crystal & symmetry & case & functional & remark & result & lab value \\
\hline
tetragonal Mg5Se4Te & I-4m2 & (100) surface plane, t_film = 4.3 Å & HSE & - & valence band maximum below the vacuum level 6.2 eV & - \\
orthorhombic TaRb3S2Se2 & Fmm2 & arsenic at the sulfur position (AsS), 25% As doping & DSH & doubtful & calculated widest DOS gap near the Fermi level EF 2.001 eV & - \\
tetragonal Ga3InRh4Ca2 & P-4m2 & - & optB88-vdW & - & DOS near EF (about ±0.4 eV) 0.405 states/eV per atom & - \\
trigonal Cu4Ag5 & P31m & (10-10) surface plane, t_film = 12.4 Å & GGA-PBEsol & - & DOS near EF (about ±0.2 eV) 0.281 states/eV per atom & - \\
orthorhombic Au3PtY4 & Pmm2 & copper at the gold position (CuAu) (site 1 of 3), 1 out of 12 & r2SCAN+SOC & doubtful: it includes the strain energy of another functional's geometry & substitution energy E_sub 1.4 eV & - \\
rhombohedral Sc2C3N6 & R32 & - & HSE & - & bulk elastic modulus 98 GPa & - \\
trigonal BiFr2F6 & P-3m1 & (10-11) surface plane, t_film = 7.6 Å & r2SCAN+SOC & - & work function Φ 6.1 eV & - \\
tetragonal AuRhMg2 & P4/mmm & (110) surface plane, t_film = 13.7 Å & MACE-MPA-0 (machine-learned potential) & - & surface energy σ 1.1 J m⁻² & - \\
ZnSe & R3m & (11-20) surface, 8.0 Å film & HSE & - & calculated energy gap 3.0 eV & bulk ZnSe (F-43m): band gap 2.82 eV \\
Sc5GeSe2S3 & C2/m & - & HSE & - & calculated energy gap 0.0 eV & - \\
rhombohedral CuCoMo3Nb3 & R3 & lithium at the copper position (LiCu), 1 out of 4 & GGA-PBEsol & - & DOS near EF (about ±0.4 eV) 1.092 states/eV per atom; spin polarisation in the vicinity of the Fermi level 3.81 %; total spin moment ms of the cell 4.48 μB; maximum site-projected spin moment 0.756 μB & - \\
rhombohedral SnCdO3 & R32 & - & HSE & - & calculated widest DOS gap near the Fermi level EF 2.066 eV; calculated HOMO-LUMO gap 2.066 eV & SnCdO3 (perovskite): band gap 3.0 eV \\